NaCl-type LaSb, (001) biaxial strain, ε = +1.5% by DFT-r2SCAN → energy relative to the unstrained cell 6.748 meV/atom, mean in-plane stress, positive in tension 1.961 GPa
T′-La<sub>2</sub>PdO<sub>4</sub>, at 6 GPa by DFT-r2SCAN → volume 14.2 Å³ per atom [experimental value: La2PdO4 (I4/mmm) at ambient pressure: volume = 14.82 Å³/atom (diffraction)]
BaSb<sub>2</sub>O<sub>6</sub> [P-31m] by LAK → calculated smallest direct gap 3.944 eV
GaAlNP [P3m1], (0001) biaxial strain, ε = -0.8% by DFT-PBE (remark: without LO-TO splitting) → top optical phonon 678 cm⁻¹
hexagonal Co<sub>2</sub>Ge [P6<sub>3</sub>/mmc] by SCAN (remark: doubtful: it includes the strain energy of another functional's geometry) → energy of formation 0.01 eV per atom
PdTe2 [P-3m1] by vdW-DF-cx (remark: doubtful) → mean Fermi velocity 6.321 10⁵ m/s
LiFePO<sub>4</sub> [R-3], (0001)-plane biaxial strain: +4.5%, cell clamped out of plane by LDA+U (remark: not the ground state) → calculated band gap 0.00 eV
Ta<sub>3</sub>AlC<sub>2</sub> MAX phase, (0001) biaxial strain, ε = +3.6% by DFT-r2SCAN → volume 13.8 Å³ per atom [experimental value: unstrained Ta3AlC2 (P63/mmc): volume = 13.18 Å³/atom (293 K, diffraction)]
Ga<sub>2</sub>SeTe<sub>2</sub>, 2D sheet, lattice fixed to that of Sb<sub>2</sub>SeTe<sub>2</sub> by DFT-r2SCAN (remark: doubtful) → density of states within about 0.2 eV of the Fermi level 0.491 states/eV per atom
MgGeN<sub>2</sub> [R3m], (0001) biaxial strain, ε = +1% by LAK → energy relative to the unstrained cell 2.592 meV/atom, mean in-plane stress, positive in tension 3.457 GPa
In<sub>3</sub>GaP<sub>3</sub>As [R3m], (0001) biaxial strain, ε = -2% by DFT-PBE → energy relative to the unstrained cell 8.470 meV/atom, mean in-plane stress, positive in tension -2.684 GPa
ScPbSe<sub>2</sub>I [I-4m2] by DFT (LDA) → hole mass (harmonic mean over directions) 2.252 m_e